Calculated properties

Calculations on a slab cut parallel to the (001) plane of RbAgS₃ (thickness t ≈ 10 Å (ordered-cell indices), Se substitution at the outermost S sites) with GGA-PBEsol yield a mean distance to the nearest neighbour of 2.414 Å, a height between the outermost atoms of 9.892 Å and a distance from a replaced site to the nearest atom of the rest of the film of 2.238 Å. Calculations on a slab cut parallel to the (0001) plane of Zr₃In (roughly 10 Å in thickness, outermost In sites occupied by Pb) with LDA yield a work function of 4.36 eV. Calculations on tetragonal CaCl₂ (calcium dichloride) (space group P4₂/mnm) with GGA-PBEsol yield a volume of 27.7 Å³/atom. Experimentally, CaCl2 (Pnnm) has a volume of 28.09 Å³/atom (diffraction). With LDA, we obtain for a (1 0 0)-oriented surface of orthorhombic CoGa₂Al₆ (space group Immm) (8.2 Å thin film) (remark: doubtful: it includes the strain energy of another functional's geometry) a surface energy of 1.34 J/m2. Calculations on the neutral Sb vacancy (V_Sb) in monoclinic HfSbTe (space group C2/m) (30-atom simulation cell, with respect to the elemental phases) with GGA-PBEsol yield a formation energy of 1.64 eV. Calculations on tetragonal Ta₅RhPt₄ (space group P4/mmm) with AM05 yield a density of states within about 0.2 eV of the Fermi level of 0.642 states/eV per atom. With AM05, we obtain for Zr2NiGeSi (space group C2/m) a density of states within about 0.4 eV of the Fermi level of 0.552 states/eV per atom. With GGA-PBEsol, we obtain for a (0 0 1)-oriented surface of tetragonal Hf₈Al (space group I4/mmm) (4.3 Å thin film) a density of states within about 0.2 eV of the Fermi level of 1.005 states/eV per atom. With r²SCAN, we obtain for a (101̄0)-oriented surface of hexagonal Mg₂MnNi₃ (space group P6₃/mmc) (4.2 Å thin film) a magnetic moment of 0.86 μB/atom. Calculations on a (1 0 0)-oriented surface of monoclinic Pb₃Sn₂Se₂Te₃ (space group C2/m) (6.4 Å thin film) with HSE12 yield an ionization potential of 4.74 eV. With GGA-PBEsol, we obtain for a (112̄0)-oriented surface of rhombohedral KIrS₂ (space group R3m) (12.9 Å thin film) an electron affinity of 3.02 eV. Calculations on a (0 1 0)-oriented surface of orthorhombic Sc₆Au₅Ag (space group Cmmm) (14.3 Å thin film) with GGA-PBEsol yield a density of states within about 0.2 eV of the Fermi level of 0.930 states/eV per atom. With LDA, we obtain for the (100) surface of Ga5P4Sb (space group I-4) (17.6 Å film) an electron affinity of 3.74 eV. With HSE, we obtain for the (11-20) surface of RbScHgBr6 (space group P312) (14.1 Å film) an electron affinity of 4.10 eV. Calculations on a substitutional vanadium impurity at the La site in fergusonite lanthanum orthoniobate (1 of 4 replaced) with GGA-PBEsol yield a lattice constant a of 7.127 Å, a lattice constant b of 11.45 Å, a lattice constant c of 5.131 Å, a mean distance from the doped site to its 8 nearest neighbours of 2.333 Å and a change in volume per atom of -5.733 %. With r²SCAN, we obtain for monoclinic Co₄Si₅ (space group P2₁/m) a lattice constant a of 5.534 Å, a lattice constant b of 3.377 Å and a lattice constant c of 11.61 Å. Calculations on W substituting for Ta (site 3 of 3) in HfTa3C3 (space group R3m) (1 in 12) with r²SCAN yield a lattice constant a of 3.146 Å, a lattice constant c of 30.82 Å, a mean distance from the doped site to its 3 nearest neighbours of 2.167 Å and a change in volume per atom of -0.756 %. Calculations on a substitutional Cr impurity at the vanadium site (Cr_V) in rhombohedral Zr₂TiVC₄ (space group R3m) (1 of 4 replaced) with GGA-PBEsol yield a substitution energy of 1.28 eV. Calculations on Nb3Ru4Cu (space group I4/mmm) with GAM yield a density of states within about 0.4 eV of the Fermi level of 0.446 states/eV per atom. With PET-OMAD-S (machine-learned potential), we obtain for tetragonal PdZrAs₂ (space group P4/nmm) a formation energy of -0.81 eV/atom. With PBEsol+SOC, we obtain for a substitutional Cd impurity at the Cu site (Cd_Cu) in B2 PdCu (1 of 16 replaced) a substitution energy of -0.58 eV. With r2SCAN+SOC, we obtain for a neutral Zr antisite on the Pb site (Zr_Pb) in hexagonal Zr₂PbC (space group P6₃/mmc) (32-atom simulation cell, with respect to the elemental phases) (remark: doubtful: it includes the strain energy of another functional's geometry) a formation energy of 1.49 eV. Calculations on a (0 0 1)-oriented surface of monoclinic Pb₇Se₆Te (space group C2/m) (9.6 Å thin film) with r²SCAN yield a surface energy of 0.29 J/m2. Calculations on a substitutional Ca impurity at the Rb site (Ca_Rb) in tetragonal CsRbOsO₄ (space group I4̄) (1 of 4 replaced) with HSE yield a net spin moment of the cell of 1 μB and a largest spin moment on one atom of 0.173 μB. Calculations on a (001) film of CmAs (about 12 Å thick, with Sn for the outermost Cm) with r²SCAN yield a magnetic moment of 1.73 μB/atom. With N12, we obtain for Ni6AgCu (space group P-1) a magnetic moment of 0.32 μB/atom. With HSE, we obtain for a (112̄0)-oriented surface of rhombohedral Hf₃C₂ (space group R3̄m) (4.9 Å thin film) a work function of 3.29 eV. With HSEsol, we obtain for Pt2Pd3Cu (space group P4/mmm) a theoretical band gap of 0.00 eV. Calculations on orthorhombic Ca₂MgWN₄ (space group Pmn2₁) with HISS yield a theoretical smallest direct gap of 4.393 eV and a hole mass (harmonic mean over directions) of 2.358 m_e. Calculations on a (1 1 0)-oriented surface of tetragonal ScAg₈ (space group I4/mmm) (12.2 Å thin film) with TASK yield a density of states within about 0.2 eV of the Fermi level of 0.395 states/eV per atom. With HSE, we obtain for a (1 0 0)-oriented surface of orthorhombic CoSi (cobalt monosilicide) (space group Pnma) (7.9 Å thin film) a theoretical band gap of 0.00 eV. With r²SCAN, we obtain for a (1 0 0)-oriented surface of tetragonal TiNi₂Si₂ (space group P4/nmm) (7.1 Å thin film) a surface energy of 2.09 J/m2.